Crystal  Space group  Theory  Remark  Result  measured
wurtzite-derived Zn₂PN₃  -  r²SCAN  -  lattice thermal conductivity along a at 300 K by the Boltzmann equation in r2SCAN 29.54 W/(m K); lattice thermal conductivity along b at 300 K by the Boltzmann equation in r2SCAN 26.75 W/(m K); lattice thermal conductivity along c at 300 K by the Boltzmann equation in r2SCAN 33.59 W/(m K); free path beyond which half of the heat is carried at 300 K by the Boltzmann equation in r2SCAN 327.9 nm; mean lattice thermal conductivity with one isotope of each element at 300 K by the Boltzmann equation in r2SCAN 31.36 W/(m K); share of the heat-carrying phonons' scattering that is by four-phonon collisions at 300 K by the Boltzmann equation in r2SCAN 6.0 %  -
CdNdCsTe₃  Cmcm, no. 63  r²SCAN  -  lattice thermal conductivity along a at 300 K by the Boltzmann equation in r2SCAN 1.08 W/(m K); lattice thermal conductivity along b at 300 K by the Boltzmann equation in r2SCAN 0.28 W/(m K); lattice thermal conductivity along c at 300 K by the Boltzmann equation in r2SCAN 0.65 W/(m K); free path beyond which half of the heat is carried at 300 K by the Boltzmann equation in r2SCAN 9.6 nm; mean lattice thermal conductivity with one isotope of each element at 300 K by the Boltzmann equation in r2SCAN 0.67 W/(m K); share of the heat-carrying phonons' scattering that is by four-phonon collisions at 300 K by the Boltzmann equation in r2SCAN 16.8 %  -
Mg2Si2As3P  C2  r²SCAN  -  lattice thermal conductivity along a at 300 K by the Boltzmann equation in r2SCAN 18.01 W/(m K); lattice thermal conductivity along b at 300 K by the Boltzmann equation in r2SCAN 17.03 W/(m K); lattice thermal conductivity along c at 300 K by the Boltzmann equation in r2SCAN 17.70 W/(m K); free path beyond which half of the heat is carried at 300 K by the Boltzmann equation in r2SCAN 219.7 nm; mean lattice thermal conductivity with one isotope of each element at 300 K by the Boltzmann equation in r2SCAN 17.84 W/(m K); share of the heat-carrying phonons' scattering that is by four-phonon collisions at 300 K by the Boltzmann equation in r2SCAN 7.6 %  -
GeSi3  P-4m2  r²SCAN  -  lattice thermal conductivity along a at 300 K by the Boltzmann equation in r2SCAN 92.34 W/(m K); lattice thermal conductivity along b at 300 K by the Boltzmann equation in r2SCAN 92.34 W/(m K); lattice thermal conductivity along c at 300 K by the Boltzmann equation in r2SCAN 70.31 W/(m K); free path beyond which half of the heat is carried at 300 K by the Boltzmann equation in r2SCAN 1214.2 nm; mean lattice thermal conductivity with one isotope of each element at 300 K by the Boltzmann equation in r2SCAN 95.32 W/(m K); share of the heat-carrying phonons' scattering that is by four-phonon collisions at 300 K by the Boltzmann equation in r2SCAN 6.0 %  Si0.75Ge0.25 (alloy, amorphous): thermal conductivity = 0.76 W/(m K) (298 K, cross-plane, sputtered film), thermal conductivity = 0.76 W/(m K) (film, differential 3-omega)
ScBa₂SbO₆  Fm3̄m, no. 225  r²SCAN  -  lattice thermal conductivity along a at 300 K by the Boltzmann equation in r2SCAN 8.98 W/(m K); lattice thermal conductivity along b at 300 K by the Boltzmann equation in r2SCAN 8.98 W/(m K); lattice thermal conductivity along c at 300 K by the Boltzmann equation in r2SCAN 8.98 W/(m K); free path beyond which half of the heat is carried at 300 K by the Boltzmann equation in r2SCAN 63.3 nm; mean lattice thermal conductivity with one isotope of each element at 300 K by the Boltzmann equation in r2SCAN 9.02 W/(m K); share of the heat-carrying phonons' scattering that is by four-phonon collisions at 300 K by the Boltzmann equation in r2SCAN 6.4 %  -
half-Heusler hafnium nickel stannide  -  r²SCAN  -  lattice thermal conductivity along a at 300 K by the Boltzmann equation in r2SCAN 19.05 W/(m K); lattice thermal conductivity along b at 300 K by the Boltzmann equation in r2SCAN 19.05 W/(m K); lattice thermal conductivity along c at 300 K by the Boltzmann equation in r2SCAN 19.05 W/(m K); free path beyond which half of the heat is carried at 300 K by the Boltzmann equation in r2SCAN 75.4 nm; mean lattice thermal conductivity with one isotope of each element at 300 K by the Boltzmann equation in r2SCAN 19.96 W/(m K); share of the heat-carrying phonons' scattering that is by four-phonon collisions at 300 K by the Boltzmann equation in r2SCAN 3.5 %  thermal conductivity = 12 W/(m K) (300 K), thermal conductivity = 6.7 W/(m K) (300 K)
InSc₄N₃  P6₃/mmc, no. 194  r²SCAN  without scattering by electrons; metallic, and in good metals electrons carry most of the heat; the lattice part leaves out scattering by electrons, so may be too high  lattice thermal conductivity along a at 300 K by the Boltzmann equation in r2SCAN 17.54 W/(m K); lattice thermal conductivity along b at 300 K by the Boltzmann equation in r2SCAN 17.54 W/(m K); lattice thermal conductivity along c at 300 K by the Boltzmann equation in r2SCAN 6.82 W/(m K); mean lattice thermal conductivity with one isotope of each element at 300 K by the Boltzmann equation in r2SCAN 14.00 W/(m K); lattice thermal conductivity in its best direction at 300 K by the Boltzmann equation in r2SCAN 17.54 W/(m K)  -
BaGeTeO₆  P6̄c2, no. 188  r²SCAN  -  lattice thermal conductivity along a at 300 K by the Boltzmann equation in r2SCAN 11.78 W/(m K); lattice thermal conductivity along b at 300 K by the Boltzmann equation in r2SCAN 11.78 W/(m K); lattice thermal conductivity along c at 300 K by the Boltzmann equation in r2SCAN 5.85 W/(m K); free path beyond which half of the heat is carried at 300 K by the Boltzmann equation in r2SCAN 37.2 nm; mean lattice thermal conductivity with one isotope of each element at 300 K by the Boltzmann equation in r2SCAN 9.99 W/(m K); share of the heat-carrying phonons' scattering that is by four-phonon collisions at 300 K by the Boltzmann equation in r2SCAN 3.6 %  -
Li₇SbO₆  R3, no. 146  r²SCAN  -  lattice thermal conductivity along a at 300 K by the Boltzmann equation in r2SCAN 4.37 W/(m K); lattice thermal conductivity along b at 300 K by the Boltzmann equation in r2SCAN 4.37 W/(m K); lattice thermal conductivity along c at 300 K by the Boltzmann equation in r2SCAN 6.01 W/(m K); free path beyond which half of the heat is carried at 300 K by the Boltzmann equation in r2SCAN 25.2 nm; mean lattice thermal conductivity with one isotope of each element at 300 K by the Boltzmann equation in r2SCAN 4.94 W/(m K); share of the heat-carrying phonons' scattering that is by four-phonon collisions at 300 K by the Boltzmann equation in r2SCAN 6.9 %  -
delafossite AgTmO₂  -  r²SCAN  -  lattice thermal conductivity along a at 300 K by the Boltzmann equation in r2SCAN 12.53 W/(m K); lattice thermal conductivity along b at 300 K by the Boltzmann equation in r2SCAN 12.53 W/(m K); lattice thermal conductivity along c at 300 K by the Boltzmann equation in r2SCAN 14.93 W/(m K); free path beyond which half of the heat is carried at 300 K by the Boltzmann equation in r2SCAN 52.9 nm; mean lattice thermal conductivity with one isotope of each element at 300 K by the Boltzmann equation in r2SCAN 13.38 W/(m K); share of the heat-carrying phonons' scattering that is by four-phonon collisions at 300 K by the Boltzmann equation in r2SCAN 25.5 %  -
Sn₂SrO₃  Pnma, no. 62  r²SCAN  -  lattice thermal conductivity along a at 300 K by the Boltzmann equation in r2SCAN 2.36 W/(m K); lattice thermal conductivity along b at 300 K by the Boltzmann equation in r2SCAN 5.80 W/(m K); lattice thermal conductivity along c at 300 K by the Boltzmann equation in r2SCAN 2.05 W/(m K); free path beyond which half of the heat is carried at 300 K by the Boltzmann equation in r2SCAN 23.1 nm; mean lattice thermal conductivity with one isotope of each element at 300 K by the Boltzmann equation in r2SCAN 3.44 W/(m K); share of the heat-carrying phonons' scattering that is by four-phonon collisions at 300 K by the Boltzmann equation in r2SCAN 6.0 %  -
beryllium diphosphide  C2/c, no. 15  r²SCAN  -  lattice thermal conductivity along a at 300 K by the Boltzmann equation in r2SCAN 90.86 W/(m K); lattice thermal conductivity along b at 300 K by the Boltzmann equation in r2SCAN 89.13 W/(m K); lattice thermal conductivity along c at 300 K by the Boltzmann equation in r2SCAN 78.87 W/(m K); free path beyond which half of the heat is carried at 300 K by the Boltzmann equation in r2SCAN 375.2 nm; mean lattice thermal conductivity with one isotope of each element at 300 K by the Boltzmann equation in r2SCAN 85.54 W/(m K); share of the heat-carrying phonons' scattering that is by four-phonon collisions at 300 K by the Boltzmann equation in r2SCAN 4.8 %  -
CuGePS  R3m, no. 160  r²SCAN+rVV10  without scattering by electrons  lattice thermal conductivity along a at 300 K by the Boltzmann equation in r2SCAN 21.34 W/(m K); lattice thermal conductivity along b at 300 K by the Boltzmann equation in r2SCAN 21.34 W/(m K); lattice thermal conductivity along c at 300 K by the Boltzmann equation in r2SCAN 18.54 W/(m K); mean lattice thermal conductivity with one isotope of each element at 300 K by the Boltzmann equation in r2SCAN 21.23 W/(m K); lattice thermal conductivity in its best direction at 300 K by the Boltzmann equation in r2SCAN 21.34 W/(m K)  -
In2SnSe  I-42d  r²SCAN  without scattering by electrons  lattice thermal conductivity along a at 300 K by the Boltzmann equation in r2SCAN 4.01 W/(m K); lattice thermal conductivity along b at 300 K by the Boltzmann equation in r2SCAN 4.01 W/(m K); lattice thermal conductivity along c at 300 K by the Boltzmann equation in r2SCAN 3.79 W/(m K); mean lattice thermal conductivity with one isotope of each element at 300 K by the Boltzmann equation in r2SCAN 3.96 W/(m K); lattice thermal conductivity in its best direction at 300 K by the Boltzmann equation in r2SCAN 4.01 W/(m K)  -
Ga₂AgNaO₄  I4̄, no. 82  r²SCAN  -  lattice thermal conductivity along a at 300 K by the Boltzmann equation in r2SCAN 3.49 W/(m K); lattice thermal conductivity along b at 300 K by the Boltzmann equation in r2SCAN 3.49 W/(m K); lattice thermal conductivity along c at 300 K by the Boltzmann equation in r2SCAN 3.01 W/(m K); free path beyond which half of the heat is carried at 300 K by the Boltzmann equation in r2SCAN 26.3 nm; mean lattice thermal conductivity with one isotope of each element at 300 K by the Boltzmann equation in r2SCAN 3.34 W/(m K); share of the heat-carrying phonons' scattering that is by four-phonon collisions at 300 K by the Boltzmann equation in r2SCAN 17.0 %  -
Be₂MgSe₃  Cc, no. 9  r²SCAN  -  lattice thermal conductivity along a at 300 K by the Boltzmann equation in r2SCAN 20.03 W/(m K); lattice thermal conductivity along b at 300 K by the Boltzmann equation in r2SCAN 18.99 W/(m K); lattice thermal conductivity along c at 300 K by the Boltzmann equation in r2SCAN 19.29 W/(m K); free path beyond which half of the heat is carried at 300 K by the Boltzmann equation in r2SCAN 153.3 nm; mean lattice thermal conductivity with one isotope of each element at 300 K by the Boltzmann equation in r2SCAN 21.54 W/(m K); share of the heat-carrying phonons' scattering that is by four-phonon collisions at 300 K by the Boltzmann equation in r2SCAN 6.3 %  -
BiBa₃N  P6₃/mmc, no. 194  r²SCAN  -  lattice thermal conductivity along a at 300 K by the Boltzmann equation in r2SCAN 0.72 W/(m K); lattice thermal conductivity along b at 300 K by the Boltzmann equation in r2SCAN 0.72 W/(m K); lattice thermal conductivity along c at 300 K by the Boltzmann equation in r2SCAN 2.39 W/(m K); free path beyond which half of the heat is carried at 300 K by the Boltzmann equation in r2SCAN 7.0 nm; mean lattice thermal conductivity with one isotope of each element at 300 K by the Boltzmann equation in r2SCAN 1.28 W/(m K); share of the heat-carrying phonons' scattering that is by four-phonon collisions at 300 K by the Boltzmann equation in r2SCAN 15.1 %  -
alpha-dilanthanum trisulfide  -  r²SCAN+rVV10  -  lattice thermal conductivity along a at 300 K by the Boltzmann equation in r2SCAN 2.64 W/(m K); lattice thermal conductivity along b at 300 K by the Boltzmann equation in r2SCAN 3.85 W/(m K); lattice thermal conductivity along c at 300 K by the Boltzmann equation in r2SCAN 2.05 W/(m K); free path beyond which half of the heat is carried at 300 K by the Boltzmann equation in r2SCAN 21.2 nm; mean lattice thermal conductivity with one isotope of each element at 300 K by the Boltzmann equation in r2SCAN 2.85 W/(m K); share of the heat-carrying phonons' scattering that is by four-phonon collisions at 300 K by the Boltzmann equation in r2SCAN 4.0 %  La2S3 (phase not stated): thermal conductivity = 2.3 W/(m K) (293 K); La2S3 (γ, Th3P4-defect structure, I-43d): thermal conductivity = 2.3 W/(m K)
calcium pyrovanadate  C2/m, no. 12  r²SCAN  -  lattice thermal conductivity along a at 300 K by the Boltzmann equation in r2SCAN 4.13 W/(m K); lattice thermal conductivity along b at 300 K by the Boltzmann equation in r2SCAN 3.14 W/(m K); lattice thermal conductivity along c at 300 K by the Boltzmann equation in r2SCAN 3.53 W/(m K); free path beyond which half of the heat is carried at 300 K by the Boltzmann equation in r2SCAN 10.1 nm; mean lattice thermal conductivity with one isotope of each element at 300 K by the Boltzmann equation in r2SCAN 3.63 W/(m K); share of the heat-carrying phonons' scattering that is by four-phonon collisions at 300 K by the Boltzmann equation in r2SCAN 22.3 %  -
MgBe2Te3  Cc  r²SCAN+rVV10  -  lattice thermal conductivity along a at 300 K by the Boltzmann equation in r2SCAN 15.98 W/(m K); lattice thermal conductivity along b at 300 K by the Boltzmann equation in r2SCAN 14.66 W/(m K); lattice thermal conductivity along c at 300 K by the Boltzmann equation in r2SCAN 15.72 W/(m K); free path beyond which half of the heat is carried at 300 K by the Boltzmann equation in r2SCAN 126.9 nm; mean lattice thermal conductivity with one isotope of each element at 300 K by the Boltzmann equation in r2SCAN 17.52 W/(m K); share of the heat-carrying phonons' scattering that is by four-phonon collisions at 300 K by the Boltzmann equation in r2SCAN 10.1 %  -
lithium indium ditelluride  I4̄2d, no. 122  r²SCAN+rVV10  -  lattice thermal conductivity along a at 300 K by the Boltzmann equation in r2SCAN 3.96 W/(m K); lattice thermal conductivity along b at 300 K by the Boltzmann equation in r2SCAN 3.96 W/(m K); lattice thermal conductivity along c at 300 K by the Boltzmann equation in r2SCAN 5.28 W/(m K); free path beyond which half of the heat is carried at 300 K by the Boltzmann equation in r2SCAN 110.8 nm; mean lattice thermal conductivity with one isotope of each element at 300 K by the Boltzmann equation in r2SCAN 4.47 W/(m K); share of the heat-carrying phonons' scattering that is by four-phonon collisions at 300 K by the Boltzmann equation in r2SCAN 24.3 %  -